Q: What does RPBE give for a Gd3Co4Ge4(110) slab in I-43m?
A: The oxygen adsorption energy calculated with the RPBE functional is -2.287 eV.

Q: What does r2SCAN give for Ti7NbN8 in Fm-3m?
A: The K0 is 301 GPa.

Task: estimate the r2SCAN result for Sm2Mn12P7 in P-6.
Answer: average volume per atom 14 Å^3/atom

In experiments on Sr2CoGe2O7 (P-421m), the saturation moment per atom is 0.275 μB (in a saturating field, along c, 1.4 K, pulsed-field magnetization).
Q: What does r²SCAN+U give for melilite Sr2CoGe2O7?
A: The net magnetic moment μ is 0.0 μB/atom.

Q: What does r2SCAN give for ThPdAl in P-62m?
A: The mass density is 9.46 g/cm^3, the E_hull (compound itself excluded from the hull) is -60 meV atom⁻¹, the E_coh is 5.37 eV atom⁻¹ and the electronic density of states at the Fermi level N(EF) is 0.45 per eV per atom.

Q: What does PBEsol give for a LiHg3(30-31) slab in P6_3/mmc?
A: The surface energy is 0.5 J/m2.

Q: What does r2SCAN give for HfNbO4 in C2/m?
A: The E_form is -3.2 eV atom⁻¹.

Q: What does DD-r²SCANH with spin-orbit coupling give for BaNb4O11 in P6_322?
A: The calculated band gap is 4.5 eV.

Q: What does r2SCAN give for a Cu5Al6(123) slab in Immm?
A: The electron work function is 4.5 eV.

Task: estimate the r2SCAN result for MgAl2As2 in R-3m.
Answer: formation energy E_f of the most favorable swap defect between two different elements 1.58 eV

Q: What does r2SCAN give for Sr3Ga2O6 in I4/mmm?
A: The r2SCAN high-frequency relative permittivity is 3.78.

Task: estimate the r2SCAN result for NbNi4Rh in Cm (remark: the magnetic order is undecided).
Answer: net magnetic moment μ 0.2 μB/atom

Q: What does r²SCAN+rVV10 give for Ge2Sb2Se5 in P-3m1?
A: The shear modulus of elasticity is 28 GPa and the modulus of elasticity in tension is 68 GPa.

Q: What does r²SCAN+rVV10 give for Nb2S3 in P2_1/m?
A: The average volume per atom is 18 Å^3/atom.

Q: What does r²SCAN+rVV10 give for CaSn4Te5 in I4/mmm?
A: The calculated band gap is 0.4 eV.

Task: estimate the r²SCAN+rVV10 result for BaMg4Si3 in P4/mmm.
Answer: net magnetic moment μ 0.0 μB/atom

Q: What does optB86b-vdW give for Li2CuP in P63/mmc?
A: The net magnetic moment μ is 0.0 μB/atom.

Task: estimate the r2SCAN result for the H interstitial in Pd6Ag3Te in P2_1/m.
Answer: single-atom hydrogen binding energy in the host 0.09 eV, ΔV_rel(H_i) 3.3 Å³ and ΔM_tot of the cell on adding one H atom 0.00 μ_B

Task: estimate the r2SCAN result for V24Mo24C24F in P31m (no spin).
Answer: average volume per atom 12 Å^3/atom

Task: estimate the r2SCAN result for the Al interstitial in Hf5Si3N in P6_3/mcm (remark: with the framework broken).
Answer: single-atom aluminum binding energy in the host -4.72 eV

Task: estimate the HSE06 result for ZnGa2TiN4 in I-42m.
Answer: calculated band gap 4.0 eV

Task: estimate the r2SCAN result for a Ti2SnN(10-10) slab in P6_3/mmc.
Answer: electron work function 3.6 eV

In experiments on Ca3Al2O6 (cubic, Pa-3), the formation enthalpy is -3589.5 kJ/mol (298 K).
Q: What does r²SCAN+rVV10 give for Ca3Al2O6 in R3?
A: The E_form is -3.3 eV atom⁻¹.

Q: What does r2SCAN give for Fe6Ge2Si in P-62m?
A: The mass density is 7.72 g/cm^3, the E_hull (compound itself excluded from the hull) is 53 meV atom⁻¹, the E_coh is 4.57 eV atom⁻¹ and the electronic density of states at the Fermi level N(EF) is 0.33 per eV per atom.